| formula | symmetry | system | functional | remark | result | expt. |
|---|---|---|---|---|---|---|
| K4CrPtF12 | R-3m, no. 166 | +1.5% biaxial strain in the (0001) plane | PBE | - | lattice constant a 6.077 Å; lattice constant c 28.97 Å; density 3.395 g/cm³; mean distance to the nearest neighbour 2.142 Å; shortest distance from F to its first shell of neighbours 1.844 Å; longest distance from F to its first shell of neighbours 1.964 Å | - |
| WMo3Se2Te6 | Cm | -1% uniaxial strain along [010] | rev-vdW-DF2 | doubtful | mean electron mass 0.53 m_e | - |
| PdNiIn3 | P3m1, no. 156 | +1.5% uniaxial strain along [0001] | PBEsol | - | mean transverse strain -0.397 % | - |
| K2FeCoSe4 | C2, no. 5 | - | MACE-MPA-0 (machine-learned potential) | - | volume 27 Å³/atom | - |
| HfO2 | C2/m, no. 12 | +1.6% biaxial strain in the (100) plane, other dimensions held | PBE | doubtful | hole mass (harmonic mean over directions) 5.079 m_e | - |
| Cu3VSeS3 | R3m, no. 160 | +1.5% biaxial strain in the (0001) plane | r2SCAN | - | calculated band gap 1.1 eV | - |
| B1 NaCl | - | - | PBE+D3 | - | volume 23 Å³/atom | volume 21.99 Å³/atom (293 K, diffraction) |
| double perovskite Cs2AgInBr6 | - | at 1.5 GPa | PW91 | doubtful: the gap is so narrow that the bands may be crossed or inverted | calculated smallest direct gap 0.055 eV | Cs2AgInBr6 (Fm-3m) at ambient pressure: optical gap 2.36 eV (powder, diffuse reflectance) |
| ordered InAs0.5Sb0.5 | P4mm, no. 99 | started as Pmm2 | SevenNet-l3i5 (machine-learned potential) | - | energy of formation 0.0 eV/atom | - |
| L12-ordered NiPd3 | - | on the lattice of Al3Ni | SevenNet-0 (machine-learned potential) | - | shear modulus (Hill average) 61.11 GPa; Young's modulus (Hill average) 166.8 GPa; elastic constant C11 240.8 GPa; elastic constant C12 187.7 GPa; elastic constant C44 105.7 GPa; Poisson's ratio (Hill average) 0.365 | - |
| beta-PbO | Pbcm, no. 57 | started as Pbcm | LDA | doubtful: it includes the strain energy of another functional's geometry | energy of formation -1.3 eV/atom | formation enthalpy -217.8 kJ/mol (298.15 K, yellow form) |
| Li2ZrN2 | P-3m1, no. 164 | +1.5% uniaxial strain along [11-20] | PBEsol | - | mean transverse strain -0.293 % | - |